DFT results

[DFT-r2SCAN] Al2 C1 Nb3 (P4_132), F incorporated on the C sublattice, 1/4 substitution: unit cell dimension a = 7.108 Å, average of the 6 shortest interatomic distances from the doping site = 2.312 Å, relative variation of the volume per atom = 0.563 %
[DFT-r2SCAN] Mo3 W4 (C2/m): unit cell dimension a = 18.15 Å, length of lattice vector b = 4.476 Å, c-axis lattice parameter = 2.736 Å, mass density = 15.37 g/cm3, average nearest-neighbor distance = 2.736 Å, ∠(a, c) of the conventional cell = 95.72 degrees
[DFT-HSE06] Mn1 Na1 O4 Rb2 (P2_1/m): unit cell dimension a = 5.979 Å, length of lattice vector b = 6.011 Å, c-axis lattice parameter = 7.881 Å, mass density = 3.672 g/cm3, average nearest-neighbor distance = 2.051 Å, ∠(a, c) of the conventional cell = 92.77 degrees; vs experiment: a = 5.908, b = 5.982, c = 7.95 Å (on the paper's own axes)
[DFT-HSE06] Y2VO5 (C2/c), S substituting for O (site 2 of 5), 1 in 20: unit cell dimension a = 14.95 Å, length of lattice vector b = 7.020 Å, c-axis lattice parameter = 10.44 Å, avg. dopant–NN distance = 2.202 Å, relative variation of the volume per atom = 3.264 %
[DFT-r2SCAN] Ca3 In1 Rh8 (R3m), Pt incorporated on the Rh sublattice (site 2 of 4), 1/32 substitution: unit cell dimension a = 5.265 Å, c-axis lattice parameter = 25.88 Å, average of the 6 shortest interatomic distances from the doping site = 2.689 Å, relative variation of the volume per atom = 0.203 %
[DFT-PBEsol] Ge2 Ir2 U1 (I4/mmm) (remark: not the ground state): unit cell dimension a = 4.064 Å, c-axis lattice parameter = 10.33 Å
[DFT-r2SCAN] Cr3Si-type Nb3Rh, W incorporated on the Nb sublattice, x_W = 4.17%: unit cell dimension a = 5.141 Å, average of the 14 shortest interatomic distances from the doping site = 2.970 Å, relative variation of the volume per atom = -0.409 %
[DFT-r2SCAN] paratellurite (TeO2): unit cell dimension a = 4.844 Å, c-axis lattice parameter = 7.700 Å; vs experiment: a = 4.79 Å (α (paratellurite), single crystal)
[DFT-r2SCAN] Ag1 Ca1 La1 Se3 (P2_1/m), Te incorporated on the Se sublattice (next to 1 Ag), 1/12 substitution: unit cell dimension a = 8.566 Å, length of lattice vector b = 4.203 Å, c-axis lattice parameter = 9.400 Å, avg. dopant–NN distance = 2.792 Å, relative variation of the volume per atom = 1.781 %
[r²SCAN+D3(BJ)] Mo1 Nb1 Se4 (Cm): unit cell dimension a = 5.862 Å, length of lattice vector b = 3.385 Å, c-axis lattice parameter = 12.89 Å, mass density = 6.630 g/cm3, average nearest-neighbor distance = 2.560 Å, mean Mo–neighbor distance (6 nearest neighbors) = 2.543 Å
[DFT-r2SCAN] Cd3 S3 Te1 Zn1 (P1), Ag incorporated on the Cd sublattice (site 2 of 6), 1/12 substitution: unit cell dimension a = 4.078 Å, length of lattice vector b = 9.513 Å, c-axis lattice parameter = 11.07 Å, average of the 4 shortest interatomic distances from the doping site = 2.638 Å, relative variation of the volume per atom = -0.875 %
[DFT-PBEsol] Co4 Mn3 Pt1 (P-4m2), Ir incorporated on the Co sublattice (site 2 of 3), 1/16 substitution (remark: doubtful): unit cell dimension a = 3.588 Å, c-axis lattice parameter = 7.117 Å, average of the 12 shortest interatomic distances from the doping site = 2.521 Å, relative variation of the volume per atom = 1.181 %
[DFT-PBEsol] Ag1 Pd2 Se4 (I4_1/amd): unit cell dimension a = 7.534 Å, c-axis lattice parameter = 10.62 Å
[DFT-r2SCAN] Ge2 Ru2 Sc1 (I4/mmm): unit cell dimension a = 4.194 Å, c-axis lattice parameter = 9.567 Å
[DFT-r2SCAN] Cu2 Pt7 (P-31m), Au incorporated on the Cu sublattice, 1/6 substitution: unit cell dimension a = 4.754 Å, c-axis lattice parameter = 6.791 Å, average of the 12 shortest interatomic distances from the doping site = 2.770 Å, relative variation of the volume per atom = 1.343 %
[DFT-r2SCAN] C5 Ge1 Si6 (Pm), N incorporated on the C sublattice (site 3 of 5), 1/10 substitution: unit cell dimension a = 5.615 Å, length of lattice vector b = 3.153 Å, c-axis lattice parameter = 7.899 Å, average of the 4 shortest interatomic distances from the doping site = 1.958 Å, relative variation of the volume per atom = -0.712 %